Formula	Symmetry	System	Functional	Remark	Result	experimental value
orthorhombic tridymite (silica)	C222$_1$	+4.5% uniaxial strain along [010], other dimensions held	r²SCAN	-	electron effective mass m* 0.56 mₑ	SiO2 (amorphous): electron mass = 0.5 m_e (film, tunnelling effective mass, thermally grown thin oxide, Fowler-Nordheim tunnelling)
Sb$_{10}$Te$_3$	R-3m	-	PBE+D3(BJ)	-	calculated band gap E$_g$ 0.00 eV	-
zinc-blende ZnS	-	-	HSE	-	calculated band gap E$_g$ 3.47 eV	band gap = 3.8 eV (zincblende, direct)
Sr$_2$ZrNbO$_6$	P4/mmm	at 6 GPa	GGA-PBEsol	-	atomic volume 13.1 Å^3/atom	-
InB$_3$N$_4$	P-43m	-	MACE-MPA-0 (machine-learned potential)	-	empirical Vickers hardness estimate 14.97 GPa; speed of sound (longitudinal, polycrystalline) 8.354 km s⁻¹; isotropic aggregate V$_S$ 4.374 km s⁻¹; θ$_D$^el 724.1 K	-
ordered PdSe$_{0.75}$S$_{1.25}$	R3	-	GGA-PBEsol	-	atomic volume 17.8 Å^3/atom	-
VCrS4	P-6m2	-	optB86b-vdW	-	magnetic moment 0.13 μ_B/atom	-
La$_2$MnCoSi$_2$	P-4m2	-	GGA-PBEsol	-	D(E) averaged from about 0.2 eV below to about 0.2 eV above E$_F$ 0.911 states/eV per atom	-
SnSi$_5$C$_6$	Cm	-	HSE06@PBE	-	calculated band gap E$_g$ 2.25 eV	-
rutile-type cobalt(II) fluoride	-	-	HSE	-	calculated smallest valence-to-conduction band gap at the same k-point 5.115 eV; maximum local spin moment 2.781 Bohr magnetons	ordered moment = 2.57 μB (rutile, powder, for Co, neutron diffraction)
ordered GaP$_{0.625}$As$_{0.375}$	Pm	+1.5% biaxial strain in the (100) plane, other dimensions held	GGA-PBE	-	ΔE vs. the undeformed cell 4.928 meV/atom; mean in-plane stress σ$_∥$ (positive = tensile) 2.458 GPa	-
W$_2$IrCu	Pmm2	-	PET-OMat-S (machine-learned potential)	without LO-TO splitting	top zone-centre optical mode 219 cm-1	-
InB3Sb4	P-43m	-	RPBE+D3	doubtful	empirical Vickers hardness estimate 7.061 GPa; speed of sound (longitudinal, polycrystalline) 4.835 km s⁻¹; isotropic aggregate V$_S$ 2.820 km s⁻¹; θ$_D$^el 330.4 K	-
Mg$_2$PdAg	P4/mmm	+3.6% biaxial strain in the (110) plane	PET-OMat-S (machine-learned potential)	-	atomic volume 18.1 Å^3/atom	-
AuGaI$_4$	C2/m	at 3 GPa	GGA-PBE	doubtful: the gap is so narrow that the bands may be crossed or inverted	calculated band gap E$_g$ 0.11 eV	-
ordered In$_{0.875}$Al$_{0.125}$N	Cm	-	GGA-PBEsol	-	formation enthalpy -0.15 eV/atom	-
ordered CaTi$_{0.5}$Zr$_{0.5}$O$_3$	P4/mmm	-	SevenNet-l3i5 (machine-learned potential)	-	atomic volume 13.1 Å^3/atom	-
ordered ScIn$_{0.5}$Al$_{0.5}$O$_3$	R3	-	GGA-PBE	doubtful: it includes the strain energy of another functional's geometry	formation enthalpy -2.83 eV/atom	-
Hf2Ti3Mo3N8	Pm	at 5 GPa	GGA-PBE	-	largest N–ligand distance in the first coordination shell 2.482 Å; relative change in volume ΔV/V$_0$ -1.852 %	-
ordered Mg$_{0.5}$Cd$_{0.5}$CuO$_2$	P3m1	-	PET-OMat-S (machine-learned potential)	-	elastic constant C$_{44}$ 20.05 GPa; isotropic Poisson ratio (VRH) 0.394; speed of sound (longitudinal, polycrystalline) 5.265 km s⁻¹; isotropic aggregate V$_S$ 2.203 km s⁻¹; θ$_D$^el 315.6 K	-
Co$_3$Pt$_2$Ni$_3$	Pm	+1.5% uniaxial strain along [010]	EAM (force field)	-	ΔE vs. the undeformed cell 1.191 meV/atom; σ (uniaxial, tension positive) 2.126 GPa	-
Heusler MnFe$_2$Al	Fm-3m	-	GGA-PBEsol	not the ground state	average electron speed at the Fermi level 1.189 10⁵ m/s; maximum local spin moment 2.191 Bohr magnetons	-
ordered Sn$_{1.5}$GeSi$_{0.5}$N$_4$	Pm	+2% biaxial strain in the (001) plane	r²SCAN	-	cell parameter a 8.534 Å; unit cell dimension b 3.280 Å; lattice constant c 8.352 Å; ρ$_{calc}$ 5.292 g/cm3; mean nearest-neighbor separation 1.870 Å; minimum first-shell distance around N 1.731 Å	-
ordered Hg$_{0.5}$Cd$_{0.5}$S$_{0.5}$Te$_{0.5}$	P-4m2	-	Stillinger-Weber (force field)	-	elastic constant C$_{44}$ 26.77 GPa; isotropic Poisson ratio (VRH) 0.315; speed of sound (longitudinal, polycrystalline) 3.403 km s⁻¹; isotropic aggregate V$_S$ 1.768 km s⁻¹; θ$_D$^el 191.5 K	-
ordered Sn$_{0.25}$Ge$_{0.25}$Si$_{0.5}$O$_2$	Pm	-	GGA-PBE	-	atomic volume 9.5 Å^3/atom	-
MoNiGeSi	P2$_1$/m	-	PET-OMat-S (machine-learned potential)	without LO-TO splitting	top zone-centre optical mode 408 cm-1	-
W2MoGeSi5	Fmm2	+2.4% biaxial strain in the (001) plane, other dimensions held	PET-OMAD-S (machine-learned potential)	-	ΔE vs. the undeformed cell 22.28 meV/atom; mean in-plane stress σ$_∥$ (positive = tensile) 10.47 GPa	-
Ga$_2$AlSb$_3$	Cm	-	AM05	-	formation enthalpy -0.12 eV/atom	-
Tl2CsScF6	I4/m	-	GGA-PBEsol	-	hole effective mass (harmonic mean over directions) 1.435 mₑ	-
ordered Ga$_{0.5}$Al$_{0.5}$N	Cm	-	GGA-PBEsol	doubtful: it includes the strain energy of another functional's geometry	formation enthalpy -1.07 eV/atom	-
In$_3$La	P4/mmm	on the lattice of Li3La	r²SCAN	-	shear modulus (VRH average) 22.72 GPa; isotropic Young's modulus in the Voigt–Reuss–Hill (VRH) scheme 58.72 GPa; elastic constant C$_{11}$ 96.08 GPa; elastic constant C$_{12}$ 62.09 GPa; elastic constant C$_{13}$ 25.00 GPa; elastic constant C$_{33}$ 50.50 GPa	-
bismuth telluroiodide (BiTeI)	-	sheet, +0.75% biaxial strain in its plane	HSE06@PBE	-	calculated band gap E$_g$ 1.99 eV	-